Computed values

| Compound | Symmetry | Case | Theory | Remark | Result | measured |
|---|---|---|---|---|---|---|
| Ta2VNb3C6 | #12 | - | PBE | - | mean density of states in a window of roughly ±0.4 eV centred on EF 0.384 states/eV per atom; ΔH_mix relative to TaNbC2 (C2/m) and VNbC2 (C2/m) 5.509 meV atom⁻¹ | - |
| rock-salt PbSe (001) | #225 | t_film = 18.6 Å | LDA | doubtful: it includes the strain energy of another functional's geometry | γ_surf 0.30 J/m^2 | - |
| omega-WB2 | - | P_B center (site 1 of 3), on 1 of 32 sublattice sites | PET-OMat-S (machine-learned potential) | - | substitution energy E_sub 1.55 eV | - |
| MgCd2ZnO4 | #156 | La_Mg center, on 1 of 4 sublattice sites | r2SCAN | doubtful: it includes the strain energy of another functional's geometry | substitution energy E_sub -1.35 eV | - |
| Ag3Cd | P63/mmc | (0001) surface, 7.2 Å film | r2SCAN | doubtful: it includes the strain energy of another functional's geometry | γ_surf 0.76 J/m^2 | - |
| rutile MgF2 | #136 | - | PBEsol | - | ε(0) 5.3 | static permittivity = 5 (bulk value) |
| Cd3ZnS4 | #215 | Cu_Cd center, on 1 of 12 sublattice sites | LDA | - | lattice parameter a 5.610 Å; average bond length at the dopant site (4 nearest neighbors) 2.261 Å; relative change in mean atomic volume -2.412 % | - |
| Ge2N2O | - | (110) film, around 9 Å in thickness | r2SCAN | - | calculated direct gap Eg,dir 2.258 eV | - |
| BiSb3SeS2Te3 | #8 | - | HSE06@PBE | - | calculated VBM–CBM gap 0.84 eV | - |
| chalcopyrite BeSnAs2 | I-42d | (110) surface, 15.8 Å film | r²SCAN+rVV10 | - | ionization potential 5.14 eV | - |
| half-Heusler YAuSn (110) | #216 | t_film = 4.7 Å | r2SCAN | - | electron affinity (EA) 3.46 eV | - |
| Mg4ZnO5 (010) | #71 | t_film = 6.3 Å | LDA | - | calculated VBM–CBM gap 2.95 eV | - |
| MgZn5O6 | #146 | neutral v_O center (site 4 of 4), 24-atom cell, μi = μi(pure element) | PBEsol | - | energy of formation 3.91 eV | - |
| GeS2 | #137 | sheet, layer count 3 | HSE06@PBE | - | electron affinity (EA) 4.08 eV | - |
| α-CsHF2 | I4/mcm | - | HSE06@PBE | - | calculated widest gap in the density of states around EF 8.808 eV; calculated electronic gap between occupied and empty levels 8.808 eV | - |
| Li2TaNbO6 | #146 | - | PBE | - | compression modulus 111 GPa | - |
| B-Ta2O5 | - | - | PET-OMAD-S (machine-learned potential) | - | atomic volume 12.0 Å³/atom | Ta2O5 (Pmmm): volume = 12.73 Å³/atom (diffraction) |
| rutile VO2 | P42/mnm | (100) surface, 11.3 Å film | PBE | - | mean density of states in a window of roughly ±0.2 eV centred on EF 0.640 states/eV per atom | - |
| calcite-type MgCO3 | - | - | PBE | - | lattice parameter a 4.685 Å; length of lattice vector c 15.18 Å | a = 4.628, c = 15.055 Å (calcite-type rhombohedral, 300 K, hexagonal setting, energy-dispersive powder XRD) |
| Mo4S3Te5 | #8 | neutral Te_i center, 24-site supercell | r²SCAN+rVV10 | - | largest displacement of a host atom 2.050 Å | - |
| Hf3ZrS8 | #12 | neutral v_S center (site 4 of 4), 24-site supercell | PBE | doubtful: the moment doesn't fit the electron count, so bands are partly filled on this k-mesh | total spin magnetic moment of the cell 1.762 μ_B; largest single-site spin moment (m_max) 0.571 μ_B | - |
| AuZnGa | #157 | - | rVV10 | - | mean density of states in a window of roughly ±0.4 eV centred on EF 0.293 states/eV per atom | - |
| tausonite (SrTiO3) | - | neutral O_i center, 40-site supercell | r2SCAN | - | largest displacement of a host atom 0.312 Å | - |
| SiS2 | - | sheet | PBEsol | - | calculated VBM–CBM gap 3.38 eV | - |